First-principles data

With r2SCAN0, we obtain for monoclinic NaSbS2 (space group C2/c) a volume of 24.3 Å³ per atom. When NaSbS2 (P-1) is measured, the volume is 23.95 Å³/atom (diffraction).
With r2SCAN+D3, we obtain for Ag₅CsTe₃ (space group P4₂/mnm, no. 136) a volume of 27.0 Å³ per atom. When it is measured, the volume is 27.51 Å³/atom (diffraction).
Calculations on chalcopyrite InCuTe₂ with MS2 yield a volume of 29.6 Å³ per atom. In the lab, InCuTe2 (I-42d) shows a volume of 29.33 Å³/atom (diffraction).
With LAK, we obtain for Na2MnGe2Se6 (space group I4/mcm) a volume of 28.1 Å³ per atom. As measured, it has a volume of 26.19 Å³/atom (153 K, diffraction).
With BLYP, we obtain for orthorhombic CuGeO₃ (remark: it relaxed far from the starting structure) a volume of 19.0 Å³ per atom. Measurements on it find a volume of 11.98 Å³/atom (diffraction).
Calculations on cubic V₃Si with PBE yield a volume of 13.0 Å³ per atom. Measurements on V3Si (Pm-3n) find a volume of 13.30 Å³/atom (diffraction).
With B3LYP, we obtain for ThSi2-type BaGe₂ (space group I4₁/amd, no. 141) a volume of 30.1 Å³ per atom. Measurements on it find a volume of 27.93 Å³/atom (diffraction).
With PBE, we obtain for C14 HfMn2 (space group P63/mmc) a volume of 14.1 Å³ per atom. In the lab, it shows a volume of 14.79 Å³/atom (diffraction).
Calculations on Nd₁₀OSe₁₄ (space group I4₁/acd, no. 142) with r2SCAN yield a volume of 25.7 Å³ per atom. Measurements on it find a volume of 25.10 Å³/atom (293 K, diffraction).
Calculations on YSi₂ (space group P6/mmm, no. 191) with HSE06 yield a volume of 19.0 Å³ per atom. In the lab, it shows a volume of 17.53 Å³/atom (diffraction).
Calculations on Sn₂Ga₂S₅ (space group Pna2₁, no. 33) with rev-vdW-DF2 yield a volume of 23.6 Å³ per atom. In experiments on it, the volume is 23.33 Å³/atom (diffraction).
With revPBE, we obtain for CaTaO2N (space group Pmc21) a volume of 12.8 Å³ per atom.
Calculations on TiBe12 (space group I4/mmm) with optB86b-vdW yield a volume of 8.5 Å³ per atom.
Calculations on In₆S₇ (space group P2₁/m, no. 11) with vdW-DF2 yield a volume of 26.4 Å³ per atom. As measured, it has a volume of 22.86 Å³/atom (diffraction).
Calculations on NaBH₄ (space group P4₂/nmc, no. 137) with r2SCAN+D4 yield a volume of 8.8 Å³ per atom.
Calculations on V₄Ba₂Te₃O₁₈ (space group C2/c, no. 15) with vdW-DF3-opt2 yield a volume of 14.9 Å³ per atom. Experiment gives V4Ba2Te3O18 (C2/c) a volume of 15.09 Å³/atom (293 K, diffraction).